{"formula": "hexagonal gallium arsenide (GaAs)", "sg": "P6_3mc, no. 186", "case": "on the lattice of InAs", "xc": "PBEsol", "GH [GPa]": 29.97, "polycrystalline Young's modulus (Hill) [GPa]": 62.52, "stiffness matrix element C11 [GPa]": 64.73, "stiffness matrix element C12 [GPa]": 3.84, "stiffness matrix element C13 [GPa]": -0.90, "stiffness matrix element C33 [GPa]": 71.71, "experiment": "unstrained GaAs (F-43m): Young's modulus = 119 GPa (single crystal); unstrained GaAs (phase not stated): shear modulus = 46.6 GPa (isotropic average)"}
{"formula": "zinc-blende SiGe", "sg": "F-43m", "xc": "HSEsol", "calculated minimum direct energy gap [eV]": 2.188}
{"formula": "trigonal WNbAl10", "sg": "P312, no. 149", "xc": "PET-OMat-S (machine-learned potential)", "ΔEf [eV per atom]": -0.19}
{"formula": "rhombohedral LiLa2FeO6", "sg": "R-3, no. 148", "case": "-1.2% biaxial strain in the (0001) plane", "xc": "r2SCAN", "conduction-band effective mass [m_0]": 1.43}
{"formula": "1T-HfSe2", "sg": "P-3m1", "xc": "vdW-DF-C09", "atomic volume [Å³ per atom]": 24.0}
{"formula": "rhombohedral NaNCO", "sg": "R3m, no. 160", "case": "+0.8% uniaxial strain along [0001]", "xc": "PET-OMat-S (machine-learned potential)", "atomic volume [Å³ per atom]": 14.8, "experiment": "unstrained NaNCO (R3m): volume = 13.93 Å³/atom (diffraction)"}
{"formula": "orthorhombic barium orthostannate (Ba2SnO4)", "sg": "Pnma, no. 62", "xc": "PBE0@PBE", "calculated energy band gap [eV]": 5.27}
{"formula": "cubic CaZnRh4O8", "sg": "F-43m, no. 216", "xc": "MACE-MPA-0 (machine-learned potential)", "GH [GPa]": 28.96, "polycrystalline Young's modulus (Hill) [GPa]": 81.62, "stiffness matrix element C11 [GPa]": 173.4, "stiffness matrix element C12 [GPa]": 138.2, "stiffness matrix element C44 [GPa]": 40.37}
{"formula": "ZnSnO2", "sg": "P4mm", "xc": "MS2", "calculated minimum direct energy gap [eV]": 1.876}
{"formula": "triclinic LiBiV4O12", "sg": "P-1, no. 2", "case": "at 2.5 GPa", "xc": "PBEsol", "calculated minimum direct energy gap [eV]": 1.393}
{"formula": "InYAs2N4", "sg": "P-4m2", "xc": "AM05", "calculated energy band gap [eV]": 0.00}
{"formula": "cubic TaCo2", "sg": "Fd-3m, no. 227", "xc": "PET-OMat-S (machine-learned potential)", "atomic volume [Å³ per atom]": 12.6, "experiment": "volume = 12.59 Å³/atom (diffraction)"}
{"formula": "rhombohedral ordered Cd0.5Zn0.5SnO3", "sg": "R3, no. 146", "case": "+1.5% uniaxial strain along [0001]", "xc": "PBEsol", "a [Å]": 5.381, "lattice parameter c [Å]": 14.59, "calculated density [g/cm3]": 6.960, "mean nearest-neighbour distance [Å]": 2.063, "minimum distance from Zn to its nearest neighbors [Å]": 2.054, "distance from Zn to its farthest first-shell neighbor [Å]": 2.305}
{"formula": "trigonal YScGaN3", "sg": "P3m1, no. 156", "case": "on the lattice of YScInN3", "xc": "PBEsol", "conduction-band effective mass [m_0]": 0.41}
{"formula": "hexagonal Be3TlPBi2", "sg": "P-6m2, no. 187", "xc": "PBEsol", "average DOS within approximately ±0.2 eV of the Fermi level [states/eV per atom]": 0.360}
{"formula": "WCu", "sg": "P4/mmm", "case": "-2% biaxial strain in the (001) plane", "xc": "PET-OMAD-S (machine-learned potential)", "remark": "without LO-TO splitting", "highest optical phonon frequency at Γ [cm-1]": 235}